Calculated properties

WC predicts that cubic nickel germanide (Pm3̄m, #221) (remark: without LO-TO splitting) has a highest phonon wavenumber at q = 0 (without LO–TO splitting) of 145 cm⁻¹.

PBE+D3(BJ) predicts that trigonal ordered GaSe₀.₂₅S₀.₇₅ (P3m1, #156) (-1.6% isotropic strain within the (0001) plane) (remark: without LO-TO splitting) has a highest phonon wavenumber at q = 0 (without LO–TO splitting) of 360 cm⁻¹.

revPBE+D3(BJ) gives NaAlSSe (R3m) (on the lattice of AgAlSSe) (remark: without LO-TO splitting) a highest phonon wavenumber at q = 0 (without LO–TO splitting) of 612 cm⁻¹.

SevenNet-l3i5 (machine-learned potential) predicts that tetragonal CoTl₃ (P4₂/mnm, #136) (remark: without LO-TO splitting) has a highest phonon wavenumber at q = 0 (without LO–TO splitting) of 146 cm⁻¹.

DFT-r2SCAN gives CuPt-ordered In₀.₅Ga₀.₅Sb (remark: without LO-TO splitting) a highest phonon wavenumber at q = 0 (without LO–TO splitting) of 208 cm⁻¹.

PET-OMat-S+D3(BJ) (machine-learned potential) predicts that wurtzite cadmium selenide (P6₃mc, #186) (ε_[0001] = +0.5%, uniaxial) (remark: without LO-TO splitting) has a highest phonon wavenumber at q = 0 (without LO–TO splitting) of 185 cm⁻¹.

Stillinger-Weber (force field) predicts that CdHgZn2S4 (P3m1) (-1% biaxial strain in the (10-10) plane) (remark: without LO-TO splitting) has a highest phonon wavenumber at q = 0 (without LO–TO splitting) of 458 cm⁻¹.

GFN1-xTB (tight binding) predicts that Al2InGa3As6 (P31m) (remark: without LO-TO splitting) has a highest phonon wavenumber at q = 0 (without LO–TO splitting) of 353 cm⁻¹.

MACE-MPA-0 (machine-learned potential) predicts that fluorite-type nickel disilicide (remark: without LO-TO splitting) has a highest phonon wavenumber at q = 0 (without LO–TO splitting) of 269 cm⁻¹.

rigid-ion Morse (force field) predicts that ZnSiO3 (R32) (remark: without LO-TO splitting) has a highest phonon wavenumber at q = 0 (without LO–TO splitting) of 920 cm⁻¹.

GFN1-xTB (tight binding) gives cubic carbon (Fd3̄m, #227) (+2% isotropic strain within the (110) plane) (remark: without LO-TO splitting) a highest phonon wavenumber at q = 0 (without LO–TO splitting) of 1300 cm⁻¹. Experiment gives unstrained C (diamond, Fd-3m) a highest zone-centre phonon of 1332 cm⁻¹ (single crystal, Raman).

DFT-PBE predicts that B1 cadmium sulfide (at 3 gigapascals) (remark: without LO-TO splitting) has a highest phonon wavenumber at q = 0 (without LO–TO splitting) of 145 cm⁻¹. Experiment gives CdS (F-43m) a highest zone-centre phonon of 246 cm⁻¹ (film, 4.1 nm, 100 K, in situ resonant Raman).

DFT-PBEsol predicts that cubic MnNi₂P (Fm3̄m, #225) (remark: without LO-TO splitting) has a highest phonon wavenumber at q = 0 (without LO–TO splitting) of 254 cm⁻¹.

MACE-MPA-0 (machine-learned potential) gives tetragonal TiRhCoAl (P4mm, #99) (remark: without LO-TO splitting) a highest phonon wavenumber at q = 0 (without LO–TO splitting) of 352 cm⁻¹.

MACE-MPA-0 (machine-learned potential) predicts that orthorhombic SrCaHfMnO₆ (Pmmm, #47) (remark: without LO-TO splitting) has a highest phonon wavenumber at q = 0 (without LO–TO splitting) of 783 cm⁻¹.

PBE+D3(BJ) gives Zn2SeTe (R3m) (remark: without LO-TO splitting) a highest phonon wavenumber at q = 0 (without LO–TO splitting) of 213 cm⁻¹.